{"compound": "Au2 Pd1 Sr6", "space_group": "Pnnm", "system": "197Au Mössbauer spectrum", "method": "r2SCAN", "nuclear quadrupole splitting of Au [mm/s]": 0.52, "electric field gradient Vzz at Au [×10²¹ V/m²]": 4.75, "quadrupole asymmetry parameter for gold": 0.39}
{"compound": "Cu1 Ir1 Si2 Sr1", "space_group": "I-4m2", "method": "r2SCAN", "magnitude of CQ(Ir) [MHz]": 270, "frequency of the uppermost Ir NQR line [MHz]": 135}
{"compound": "Ba3 Cu2 Rb2 S10 Sb2", "space_group": "C2/m", "method": "r2SCAN+rVV10 and r2SCAN", "effective mass of the hole polaron [mₑ]": 8.6}
{"compound": "MoCr10C3", "space_group": "Fm-3m", "method": "r2SCAN with spin–orbit coupling", "MAE/V [MJ/m³]": 0.24, "magnetocrystalline energy [meV per magnetic atom]": 0.024}
{"compound": "Rb6I5", "space_group": "C2/m", "method": "r2SCAN+rVV10 shifted to the HSE06 gap", "refractive index along the b axis at 589 nm": 1.22, "589 nm index of refraction with vibration direction nearly normal to (001)": 1.22, "refractive index at 589 nm in a direction 7° from the a axis": 1.38}
{"compound": "Al5Sb3Te3", "space_group": "Pmm2", "method": "r2SCAN+rVV10", "vib. free energy (200 K) [meV per atom]": 8}
{"compound": "Au2 Ca1 Ga2 Mg2", "space_group": "R-3m", "system": "197Au Mössbauer spectrum", "method": "r2SCAN", "nuclear quadrupole splitting of Au [mm/s]": 1.93, "electric field gradient Vzz at Au [×10²¹ V/m²]": 18.2, "quadrupole asymmetry parameter for gold": 0.00}
{"compound": "Cd1 Cu1 Ga1 S3", "space_group": "Cm", "method": "r2SCAN", "Cu rms displacement from equilibrium along a, ⟨u_a²⟩^(1/2), at 298 K [Å]": 0.138, "Cu rms displacement from equilibrium along b, ⟨u_b²⟩^(1/2), at 298 K [Å]": 0.122, "root mean square atomic displacement (Cu, ∥ c, 298 K) [Å]": 0.133, "Cd rms displacement from equilibrium along a, ⟨u_a²⟩^(1/2), at 298 K [Å]": 0.118, "Cd rms displacement from equilibrium along b, ⟨u_b²⟩^(1/2), at 298 K [Å]": 0.124, "root mean square atomic displacement (Cd, ∥ c, 298 K) [Å]": 0.119}
{"compound": "Ba2 Ca1 Sr3 Te6", "space_group": "C2/m", "method": "r2SCAN+rVV10 and r2SCAN", "effective mass of the hole polaron [mₑ]": 0.91}
{"compound": "cubic GaSb", "measured": "formation enthalpy -41.9 kJ/mol", "method": "revTPSS", "formation energy [eV per atom]": -0.10}
{"compound": "Ba1 Rh2 Sb1 Sn1", "space_group": "P4/nmm", "method": "r2SCAN with spin–orbit coupling", "MAE/V [MJ/m³]": 0.12, "magnetocrystalline energy [meV per magnetic atom]": 0.090}
{"compound": "Fe3 Zn5", "space_group": "Cmmm", "method": "r2SCAN with spin–orbit coupling", "MAE/V [MJ/m³]": 0.31, "magnetocrystalline energy [meV per magnetic atom]": 0.067, "magnetic anisotropy field HK [T]": 0.96, "magnetic hardness parameter": 0.76, "theoretical limit of the magnetic energy product (BH)_max [kJ/m³]": 135}